DFT results

| Crystal | Space group | System | Functional | Remark | E_vac − EF [eV] | experiment |
|---|---|---|---|---|---|---|
| BaYb2NiO5 | - | slab model of the (100) surface, about 7 Å thick, with Mn for the outermost Ni | GGA-PBEsol | doubtful | 2.96 | - |
| Co4AgSe8 | F-43m, no. 216 | (001)-oriented surface, 14.9 Å film | HSE06 | - | 5.81 | - |
| Zr8Au | I4/mmm, no. 139 | (100)-oriented surface, 19.1 Å film | BEEF-vdW | - | 3.57 | - |
| BaYPd2Ga2 | P-3m1, no. 164 | (11-20)-oriented surface, 6.8 Å film | r2SCAN+SOC | - | 3.16 | - |
| Sc6Zn5Sn | - | slab model of the (010) surface, about 7 Å thick ({110} on the underlying cubic axes), with Lu for the outermost Sc | HSE06 | - | 3.65 | - |
| orthorhombic iridium monosilicide | - | (010)-oriented surface, 8.1 Å film | r²SCAN | - | 5.01 | IrSi (Pnma): work function = 5.08 eV (photoemission in UHV) |
| Ca2Cu4SiGe | P-3m1 | (10-10) surface, 10.6 Å film | r²SCAN | - | 3.46 | - |
| Mo4C3 | R3m, no. 160 | (11-20)-oriented surface, 6.0 Å film | r2SCAN+SOC | - | 4.24 | - |
| LaAgCu | - | slab model of the (110) surface, about 8 Å thick (on the ordered crystal's own axes), with Lu for the outermost La | HISS | - | 2.93 | - |
| V3B2 | P4/mbm | (101) surface, 7.9 Å film | r²SCAN | - | 3.87 | - |
| Hf2NbC3 | I4/mmm, no. 139 | (001)-oriented surface, 6.8 Å film | HSE06 | doubtful | 3.46 | - |
| Ta3WRu2 | - | slab model of the (101) surface, about 9 Å thick ({310} on the underlying cubic axes), with Pt for the outermost Ru | r²SCAN | - | 4.63 | - |
| ZrTeS4 | - | Br on the S site (next to 2 Te and 1 Zr) in a sheet, 1 in 48 | LDA | doubtful: the cells may differ in a second way, such as a distortion that only some of them made, so their differences needn't come from the stated change | 5.04 | - |
| Zr3C | - | (11-20) film, about 8 Å thick, with Hf for the outermost Zr | GGA-PBEsol | - | 3.39 | - |
| LaAuGaAl2 | - | slab model of the (100) surface, about 9 Å thick ({100} on the underlying tetragonal axes), with In for the outermost Al | r²SCAN | - | 4.03 | - |
| Ag4Al3 | C2/m, no. 12 | (001)-oriented surface, 13.0 Å film | HSE12s | - | 3.89 | - |
| VGeSb | P4/nmm, no. 129 | (100)-oriented surface, 5.4 Å film | LDA | doubtful: the run may have ended in a false, metastable or unconverged electronic or spin state | 4.71 | - |
| Y6N5F | C2/m, no. 12 | (010)-oriented surface, 10.3 Å film | r2SCAN+SOC | - | 2.97 | - |
| Ti2TaFe | P4/mmm | (110) surface, 12.6 Å film | BEEF-vdW | - | 4.38 | - |
| Sb3Te2Se2 | C2/m, no. 12 | (001)-oriented surface, 14.3 Å film | optB88-vdW | doubtful | 4.18 | - |
| Pd2NiAu3Sn6 | C2/m | (110) surface, 4.0 Å film | SOGGA | - | 4.20 | - |
| yttrium disilicide | - | slab model of the (110) surface, about 8 Å thick, with Sc for the outermost Y | HSE06 | - | 3.99 | - |
| NbAuAl | P-6m2, no. 187 | (11-20)-oriented surface, 10.9 Å film | HSE12s | doubtful: the smearing may have much effect on the result | 4.67 | - |
| NbWGe4 | C2/m, no. 12 | (100)-oriented surface, 12.5 Å film | optB86b-vdW | - | 4.35 | - |